[PBE+D3(BJ)] GaB3N2P2 (space group Imm2): volume = 14.2 Å³/atom
[PBE+U] CrVO4-type ferric vanadate: computed gap between filled and empty bands at the mesh's k-points, which can be wider than the band gap (0 if under 0.1 eV) = 2.31 eV
[SevenNet-0 (machine-learned potential)] w-BN (space group P63mc): volume = 6.0 Å³/atom [measured: BN (F-43m): volume 5.91 Å³/atom (diffraction)]
[r²SCAN+rVV10] ordered Ta0.5Nb0.5P (space group Cm) (remark: doubtful: it includes the strain energy of another functional's geometry): formation energy = -1.05 eV/atom
[GW (G0W0@PBE)] ordered Mg0.75Zn0.25O (space group Pm-3m), at 15 GPa: computed band gap = 5.08 eV
[PBEsol] zincblende zinc(II) selenide, +1% biaxial strain in the (001) plane, other dimensions held: energy relative to the unstrained cell = 1.695 meV/atom, mean in-plane stress, positive in tension = 1.366 GPa
[PBE] Sc3Y2Al3N8 (space group Cm), -1.6% biaxial strain in the (010) plane: volume = 11.4 Å³/atom
[optB88-vdW] CuNi3Al4 (space group P4/mmm), on the lattice of PtNi3Al4: computed band gap = 0.00 eV
[PBE] AgCuHgI4 (space group P222), +1.6% biaxial strain in the (100) plane: lattice constant a = 6.156 Å, lattice constant b = 6.524 Å, lattice constant c = 6.641 Å, density = 5.477 g/cm³, mean distance to the nearest neighbour = 2.707 Å, shortest distance from Cu to its first shell of neighbours = 2.637 Å
[PBE] ordered In0.5Al0.5N (space group Pmn21), +1.5% biaxial strain in the (001) plane: computed band gap = 0.96 eV [measured: In0.5Al0.5N (alloy, wurtzite, P63mc): optical gap 2.56 eV (film, sputtered on sapphire, degenerate n-type 10^20-10^21 cm-3, Burstein-Moss shifted)]
[LDA] NiSbTe4 (space group P2/m), +1.6% uniaxial strain along [100], other dimensions held: density of states within about 0.2 eV of the Fermi level = 0.588 states/eV per atom
[SevenNet-0 (machine-learned potential)] In2GaSb2As (space group P3m1): lowest optical phonon at the zone centre (negative if imaginary) = 36.95 cm⁻¹
[PET-OMat-S (machine-learned potential)] GaAl3N2P2 (space group Pm): volume = 15.2 Å³/atom
[PBE] BaLaGaO4 (space group I4mm), -3% uniaxial strain along [001]: static dielectric constant = 85.1
[PBEsol] beta-germanium(IV) nitride, -0.5% biaxial strain in the (0001) plane: computed band gap = 2.19 eV
[PBEsol] Ti3C2Ge (space group P63/mmc), +1.6% biaxial strain in the (0001) plane: volume = 12.3 Å³/atom